Calculated properties

Crystal  Space group  System  Theory  Result  measured
BaNb2O6  C2/m  -2.4% uniaxial strain parallel to [001]  hybrid DFT (HSE06)  unit-cell edge length a 9.980 Å; cell parameter along the b axis 3.912 Å; cell length c 7.657 Å; ρ 5.023 g cm⁻³; average distance from each atom to its closest neighbor 1.940 Å; min. O–1NN distance 1.792 Å  unstrained BaNb2O6 (orthorhombic): density 5.44 g/cm³ (298 K)
B2 PdCu  Pm-3m  -  DFT (r2SCAN)  unit-cell edge length a 2.984 Å; ρ 10.63 g cm⁻³; average distance from each atom to its closest neighbor 2.584 Å; mean interatomic distance between palladium and its 8 nearest neighbouring atoms 2.584 Å  a = 2.988 Å (CsCl type)
AgAlS2  P3m1  -  DFT (r2SCAN)  unit-cell edge length a 3.517 Å; cell length c 6.853 Å; ρ 4.502 g cm⁻³; average distance from each atom to its closest neighbor 2.412 Å; min. Ag–1NN distance 2.425 Å; maximum first-shell Ag–neighbour separation r_max 2.707 Å  a = 3.5, c = 6.84 Å (diffraction); AgAlS2 (chalcopyrite, I-42d): density 3.94 g/cm³
Ag4In  C2/m  -  DFT (r2SCAN)  unit-cell edge length a 9.165 Å; cell parameter along the b axis 4.203 Å; cell length c 6.459 Å; ρ 10.01 g cm⁻³; average distance from each atom to its closest neighbor 2.914 Å; conventional unit-cell parameter β 133.2 degrees  -
WC-type ZrSe  -  -  DFT (r2SCAN)  unit-cell edge length a 3.579 Å; cell length c 3.627 Å; ρ 7.023 g cm⁻³; average distance from each atom to its closest neighbor 2.749 Å; mean interatomic distance between selenium and its 6 nearest neighbouring atoms 2.749 Å  -
ScCo4Zn  F-43m  +4.5% uniaxial strain parallel to [111]  DFT (r2SCAN)  unit-cell edge length a 6.804 Å; ρ 7.312 g cm⁻³; average distance from each atom to its closest neighbor 2.508 Å; min. Zn–1NN distance 2.770 Å; maximum first-shell Zn–neighbour separation r_max 3.005 Å; average strain perpendicular to the loading direction -1.343 %  -
LaGaSe2  P21/m  -  DFT (r2SCAN)  unit-cell edge length a 5.947 Å; cell parameter along the b axis 4.343 Å; cell length c 8.293 Å; ρ 6.059 g cm⁻³; average distance from each atom to its closest neighbor 2.737 Å; conventional unit-cell parameter β 110.3 degrees  -
Ba2TaSnO6  P4/mmm  +1.5% uniaxial strain along [110]  DFT (r2SCAN)  unit-cell edge length a 4.173 Å; cell length c 8.390 Å; ρ 7.619 g cm⁻³; average distance from each atom to its closest neighbor 2.215 Å; min. Sn–1NN distance 2.087 Å; maximum first-shell Sn–neighbour separation r_max 2.242 Å  -
HfSi5C6  R3  -  DFT (r2SCAN)  unit-cell edge length a 5.530 Å; cell length c 15.13 Å; ρ 4.862 g cm⁻³; average distance from each atom to its closest neighbor 1.901 Å; min. Si–1NN distance 1.846 Å; maximum first-shell Si–neighbour separation r_max 1.990 Å  -
SnSi3  Cm  +1.5% biaxial strain in the (001) plane  hybrid DFT (HSE06)  unit-cell edge length a 13.56 Å; cell parameter along the b axis 4.096 Å; cell length c 6.962 Å; ρ 3.543 g cm⁻³; average distance from each atom to its closest neighbor 2.426 Å; min. Sn–1NN distance 2.570 Å  -
Cd4Hg3S6Se  R3m  pressurized to 1 GPa  DFT (r2SCAN)  unit-cell edge length a 4.174 Å; cell length c 71.53 Å; ρ 6.104 g cm⁻³; average distance from each atom to its closest neighbor 2.546 Å  -
YRhAuAg  Pmmm  -  DFT (r2SCAN)  unit-cell edge length a 3.995 Å; cell parameter along the b axis 4.106 Å; cell length c 4.425 Å; ρ 11.36 g cm⁻³; average distance from each atom to its closest neighbor 2.865 Å  -
CoPS  Pmn21  -  hybrid DFT (HSE06)  unit-cell edge length a 3.368 Å; cell parameter along the b axis 4.418 Å; cell length c 5.376 Å; ρ 5.064 g cm⁻³; average distance from each atom to its closest neighbor 2.176 Å; min. P–1NN distance 2.153 Å  CoPS (pyrite-type derivative): density 5.08 g/cm³ (298 K, tetragonal, X-ray density)
PdNiGe  P4/nmm  -0.5% uniaxial strain along [001]  DFT (r2SCAN)  unit-cell edge length a 3.616 Å; cell length c 6.183 Å; ρ 9.766 g cm⁻³; average distance from each atom to its closest neighbor 2.387 Å; min. Ni–1NN distance 2.354 Å; maximum first-shell Ni–neighbour separation r_max 2.557 Å  unstrained PdNiGe (PbFCl type, P4/nmm): a = 3.595, c = 6.272 Å (X-ray diffraction), density 9.74 g/cm³ (X-ray density, X-ray diffraction)
tetragonal zircon BiVO4  I41/amd  -  DFT (r2SCAN)  unit-cell edge length a 7.310 Å; cell length c 6.453 Å; ρ 6.240 g cm⁻³; average distance from each atom to its closest neighbor 1.830 Å; mean interatomic distance between bismuth and its 8 nearest neighbouring atoms 2.449 Å  a = 7.303 Å (dreyerite, zircon type, single crystal, X-ray diffraction), density 6.25 g/cm³ (dreyerite, X-ray)
Rh3Ag2Sb  P-3m1  -  DFT (r2SCAN)  unit-cell edge length a 4.469 Å; cell length c 5.479 Å; ρ 11.32 g cm⁻³; average distance from each atom to its closest neighbor 2.694 Å; min. Ag–1NN distance 2.692 Å; maximum first-shell Ag–neighbour separation r_max 3.246 Å  -
BaIn2  Imma  -  DFT-PBEsol  unit-cell edge length a 5.212 Å; cell parameter along the b axis 8.465 Å; cell length c 8.476 Å; ρ 6.518 g cm⁻³; average distance from each atom to its closest neighbor 3.147 Å  -
TaNbCuAl3  R3m  -2% uniaxial strain parallel to [1-100]  DFT (r2SCAN)  unit-cell edge length a 5.043 Å; cell length c 11.94 Å; ρ 7.835 g cm⁻³; average distance from each atom to its closest neighbor 2.612 Å; min. Ta–1NN distance 2.905 Å; maximum first-shell Ta–neighbour separation r_max 3.140 Å  -
ordered Mo0.75W0.25O3  P1  (001) biaxial strain, ε = -3%  DFT (r2SCAN)  unit-cell edge length a 4.989 Å; cell parameter along the b axis 5.118 Å; cell length c 7.935 Å; ρ 5.440 g cm⁻³; average distance from each atom to its closest neighbor 1.760 Å; relative change in the (001) interplanar spacing 1.865 %  -
2H-WSe2  P63/mmc  -  r²SCAN+D3(BJ)  unit-cell edge length a 3.299 Å; cell length c 13.07 Å; ρ 9.211 g cm⁻³; average distance from each atom to its closest neighbor 2.530 Å; min. Se–1NN distance 2.530 Å; maximum first-shell Se–neighbour separation r_max 2.530 Å  a = 3.28, c = 12.98 Å (hexagonal), density 9 g/cm³ (hexagonal)
2H-NbSe2  P63/mmc  (0001) biaxial strain, ε = +3%  r²SCAN+D3(BJ)  unit-cell edge length a 3.562 Å; cell length c 12.71 Å; ρ 5.965 g cm⁻³; average distance from each atom to its closest neighbor 2.623 Å; min. Se–1NN distance 2.623 Å; maximum first-shell Se–neighbour separation r_max 2.623 Å  unstrained NbSe2 (2Ha-NbS2 type, P63/mmc): a = 3.445, c = 12.544 Å (298 K); unstrained NbSe2 (hexagonal, P63/mmc): density 6.3 g/cm³ (298 K)
Sr2YScPt4Zn2  C222  -  DFT (r2SCAN)  unit-cell edge length a 6.026 Å; cell parameter along the b axis 12.14 Å; cell length c 6.021 Å; ρ 9.201 g cm⁻³; average distance from each atom to its closest neighbor 2.805 Å  -
ZrNbAl  I4/mmm  -  DFT (r2SCAN)  unit-cell edge length a 3.889 Å; cell length c 15.43 Å; ρ 6.007 g cm⁻³; average distance from each atom to its closest neighbor 2.804 Å; mean interatomic distance between aluminum and its 9 nearest neighbouring atoms 2.840 Å  -
TiMoGeC3  P3m1  (0001) biaxial strain, ε = +1.6%  DFT (r2SCAN)  unit-cell edge length a 3.398 Å; cell length c 15.44 Å; ρ 5.430 g cm⁻³; average distance from each atom to its closest neighbor 2.021 Å; min. Ge–1NN distance 1.983 Å; maximum first-shell Ge–neighbour separation r_max 2.093 Å  -
BaSe3  P-421m  -  DFT-PBEsol  unit-cell edge length a 7.219 Å; cell length c 4.134 Å; ρ 5.770 g cm⁻³; average distance from each atom to its closest neighbor 2.627 Å  a = 7.287, c = 4.252 Å (single crystal, single-crystal X-ray diffraction), density 5.52 g/cm³ (BaS3 type, X-ray powder diffraction)
CsAcSeTe  R3m  -  hybrid DFT (HSE06)  unit-cell edge length a 4.751 Å; cell length c 26.06 Å; ρ 5.538 g cm⁻³; average distance from each atom to its closest neighbor 3.352 Å; min. Te–1NN distance 3.338 Å; maximum first-shell Te–neighbour separation r_max 3.338 Å  -
SrLaAuSTe2  Cmcm  -0.8% biaxial strain in the (001) plane  DFT (r2SCAN)  unit-cell edge length a 4.380 Å; cell parameter along the b axis 14.54 Å; cell length c 10.97 Å; ρ 6.756 g cm⁻³; average distance from each atom to its closest neighbor 2.799 Å; min. Au–1NN distance 2.627 Å  -
Ca2ZnIn3  Cm  -  DFT-PBEsol  unit-cell edge length a 11.11 Å; cell parameter along the b axis 4.777 Å; cell length c 7.532 Å; ρ 5.497 g cm⁻³; average distance from each atom to its closest neighbor 2.912 Å; conventional unit-cell parameter β 132.2 degrees  -
ordered BaSe0.25Te0.75  Pmmm  pressurized to 4.5 GPa  DFT (r2SCAN)  unit-cell edge length a 4.736 Å; cell parameter along the b axis 6.723 Å; cell length c 9.508 Å; ρ 5.546 g cm⁻³; average distance from each atom to its closest neighbor 3.322 Å; min. Ba–1NN distance 3.269 Å  -
CuFeSb  P4/nmm  -  DFT (r2SCAN)  unit-cell edge length a 3.875 Å; cell length c 6.369 Å; ρ 8.376 g cm⁻³; average distance from each atom to its closest neighbor 2.638 Å  a = 3.912, c = 6.262 Å (polycrystal, 300 K, structure refinement)
Sn3S4Se2  Cm  -  r²SCAN+D3(BJ)  unit-cell edge length a 19.28 Å; cell parameter along the b axis 3.717 Å; cell length c 6.059 Å; ρ 4.911 g cm⁻³; average distance from each atom to its closest neighbor 2.599 Å; conventional unit-cell parameter β 90.05 degrees  -
HfPdCuIn  F-43m  -  DFT (r2SCAN)  unit-cell edge length a 6.454 Å; ρ 11.45 g cm⁻³; average distance from each atom to its closest neighbor 2.795 Å  -